First-principles data

Crystal  Symmetry  System  Functional  Remark  Result  experiment
F₃NS  Pnma, no. 62  at 6 GPa  r²SCAN  -  hole mass (harmonic mean over directions) 2.108 m_e  -
A15 Nb3Si  Pm-3n  -  PET-OMat-S (machine-learned potential)  -  volume 16.8 Å³ per atom  Nb3Si (Pm-3m): volume = 18.79 Å³/atom (diffraction)
C₄H₂N₂O₄  P2₁/c, no. 14  at 1.5 GPa  rVV10  -  lowest optical phonon at the zone centre (negative if imaginary) 95.60 cm⁻¹  -
Al₄S₂SiSn  I4̄, no. 82  -  PBEsol+D3(BJ)  doubtful: it includes the strain energy of another functional's geometry  formation energy -0.29 eV per atom  -
C₂₀H₁₂N₄NiS₈  P1̄, no. 2  -  r2SCAN+D3(BJ)  -  volume 12.4 Å³ per atom  volume = 13.13 Å³/atom (293 K, diffraction)
Cs₂F₆Ir  P3̄m1, no. 164  -  SevenNet-l3i5 (machine-learned potential)  -  volume 20.0 Å³ per atom  volume = 18.78 Å³/atom (296 K, diffraction)
AsHgSb  P3m1, no. 156  under biaxial strain of -1% in the (0001) plane  mBEEF  -  mean in-plane stress, positive in tension -0.872 GPa  -
NiSi2P3  Cm  Imm2 order  r²SCAN  -  density of states within about 0.4 eV of the Fermi level 0.247 states/eV per atom  -
GeW  P4/nmm, no. 129  -  SCAN  doubtful: it includes the strain energy of another functional's geometry  formation energy 0.06 eV per atom  -
IrNi₂Sn  P4/mmm, no. 123  -  PET-OMat-S (machine-learned potential)  -  lowest optical phonon at the zone centre (negative if imaginary) 90.52 cm⁻¹  -
CdF₆MgRb₂  Fm3̄m, no. 225  under biaxial strain of +1% in the (001) plane  SevenNet-l3i5+D3(BJ) (machine-learned potential)  -  energy relative to the unstrained cell 1.262 meV/atom; mean in-plane stress, positive in tension 1.269 GPa  -
Hg₂MgPbTe₄  I4̄2m, no. 121  -  MGGAC  -  hole mass (harmonic mean over directions) 0.611 m_e  -
AlAu₆La₂  P3̄m1, no. 164  -0.8% uniaxial strain parallel to [0001]  GGA-PBEsol  -  density of states within about 0.2 eV of the Fermi level 0.437 states/eV per atom; energy relative to the unstrained cell 0.194 meV/atom; uniaxial stress, positive in tension -0.489 GPa  -
Al₅IrNb₂  C2/m, no. 12  -  r²SCAN  -  formation energy -0.35 eV per atom  -
COV₂  P6₃/mmc, no. 194  applied [0001]–[11̄00] shear of +1.2%  HSE  -  calculated band gap 0.00 eV  -
Cu₆GaZn  P6̄m2, no. 187  -  PET-OMAD-S (machine-learned potential)  -  lowest optical phonon at the zone centre (negative if imaginary) 104.4 cm⁻¹  -